Computed values

According to DFT (r2SCAN), KZn2BO3Cl2 in R32 (+1.5% biaxial strain in the (0001) plane, other dimensions held) has a softest optical mode frequency at q = 0 (negative if unstable) of 46.66 cm-1.

According to hybrid DFT (HSE06), KScO2 in R3m has a theoretical smallest direct gap of 6.066 eV.

At the PET-MAD-S 1.6+D3(BJ) (machine-learned potential) level, NaAgPtF6 in P312 shows an elastic stiffness constant C44 of 9.29 GPa, a polycrystalline Poisson's ratio ν (Hill average) of 0.362, a speed of sound (longitudinal, polycrystalline) of 2.925 km s⁻¹, a transverse wave speed cT in a polycrystalline solid of 1.359 km s⁻¹ and a Debye characteristic temperature from elastic data of 186.1 K.

At the hybrid DFT (HSE06) level, Ta5Mo2 in I4/mmm, no. 139 shows a heat of formation of -0.12 eV/atom.

At the DFT (LDA) level, δ′-NbN in P63/mmc (+0.75% uniaxial strain along [1-100]) shows an average DOS within approximately ±0.2 eV of the Fermi level of 0.214 states/eV per atom, an average electron speed at the Fermi level of 4.659 10⁵ m/s, an E(ε) − E(0) of 0.913 meV/atom and a uniaxial stress (+ tensile, − compressive) of 3.824 GPa.

At the CHGNet 0.3.0 (machine-learned potential) level, Ba2CoO3 in Immm, no. 71 shows an atomic volume of 18.0 A^3/atom.

At the EV93 level, Cd3SSe2 in Imm2, no. 44 shows a theoretical E_gap of 1.38 eV.

At the DFT-PBEsol level, BeMg2O3 in Imm2, no. 44 shows an atomic volume of 10.1 A^3/atom.

According to PET-OMAD-S (machine-learned potential), HgZn4Te5 in Imm2, no. 44 has a bulk elastic modulus of 47 GPa.

At the hybrid DFT (HSE06) level, In2TeSe in P4mm, no. 99 shows an average DOS within approximately ±0.2 eV of the Fermi level of 0.352 states/eV per atom, an average electron speed at the Fermi level of 9.678 10⁵ m/s, a shear modulus (VRH average) of 16.58 GPa, an isotropic Young's modulus in the Voigt–Reuss–Hill (VRH) scheme of 43.40 GPa, an elastic stiffness constant C11 of 91.43 GPa and an elastic stiffness constant C12 of 36.95 GPa.

At the DFT (LDA) level, Mo2H in I41/amd, no. 141 shows an average DOS within approximately ±0.4 eV of the Fermi level of 0.737 states/eV per atom.

According to DFT (r2SCAN), CdGe2ZnO4 in Pm, no. 6 has an atomic volume of 14.4 A^3/atom.

At the DFT (r2SCAN) level, Hf2MoAl3 in R-3m, no. 166 shows a ρ0λ along c of 10.22 10⁻¹⁶ Ω m².

According to DFT (r2SCAN), FeAsTe in P21/c, no. 14 (-3% [010] uniaxial strain, lateral dimensions fixed) has a softest optical mode frequency at q = 0 (negative if unstable) of 104.8 cm-1.

At the MGGAC level, VMo4 in R-3m, no. 166 shows a theoretical E_gap of 0.00 eV.

According to r²SCAN+rVV10+SOC, CdAu2F8 in C2/m has an atomic volume of 14.7 A^3/atom. Measurements on CdAu2F8 (P4/mcc) find a volume of 15.55 Å³/atom (diffraction).

At the PET-OMAD-S (machine-learned potential) level, NbMoN in Pmn21, no. 31 shows an atomic volume of 12.5 A^3/atom.

At the PBEsol0 level, Cs3KS2 in P-4m2, no. 115 shows a theoretical E_gap of 3.38 eV.

At the DFT (r2SCAN) level, LiSrCuF6 in P312, no. 149 shows a softest optical mode frequency at q = 0 (negative if unstable) of 86.14 cm-1.

At the hybrid DFT (HSE06) level, SrPdAu4 in P-6m2 shows a heat of formation of -0.52 eV/atom.

At the HISS level, WAl5 in R32, no. 155 (+3.6% [1-100] uniaxial strain, lateral dimensions fixed) shows a softest optical mode frequency at q = 0 (negative if unstable) of 148.1 cm-1.

At the MACE-MPA-0+D3(BJ) (machine-learned potential) level, Ba2In2O5 in P21/c, no. 14 shows a heat of formation of -2.11 eV/atom.

According to DFT (LDA), LaMo2Si2C in P4/mmm, no. 123 (uniaxial [110] strain of +2.4%) has an average DOS within approximately ±0.2 eV of the Fermi level of 0.462 states/eV per atom, an E(ε) − E(0) of 7.219 meV/atom and a uniaxial stress (+ tensile, − compressive) of 5.963 GPa.

At the hybrid DFT (HSE06) level, hexagonal close-packed Rh (under 12 GPa) (remark: doubtful) shows an average electron speed at the Fermi level of 5.010 10⁵ m/s.

At the hybrid DFT (HSE06) level, FePd in I41/amd, no. 141 ((001)-plane biaxial strain: +1%) shows a theoretical E_gap of 0.00 eV.

According to MACE-MPA-0 (machine-learned potential), YPd in Cmcm, no. 63 (uniaxial [010] strain of -1.2%) (remark: without LO-TO splitting) has a top zone-centre optical mode of 150 cm-1.

According to DFT (LDA), In2STe2 in I41md has a theoretical smallest direct gap of 1.011 eV.

According to PBEsol+D3(BJ), CBrN in Pmmn, no. 59 (under 8 GPa) has an atomic volume of 14.9 A^3/atom.

At the MACE-MPA-0 (machine-learned potential) level, Ca2AgZn3 in R-3m shows a heat of formation of -0.27 eV/atom.

At the DFT (LDA) level, CdHg4SeTe4 in R3m, no. 160 ((11-20)-plane biaxial strain: +4.5%) shows an E(ε) − E(0) of 30.17 meV/atom and a mean in-plane normal stress in the tension-positive convention of 3.299 GPa.

At the DFT-PBEsol level, ScFe2In in Fm-3m, no. 225 shows an atomic volume of 15.1 A^3/atom.

According to hybrid DFT (HSE06), Ag2CuSbSe4 in I-42m (remark: doubtful) has a theoretical E_gap of 0.32 eV.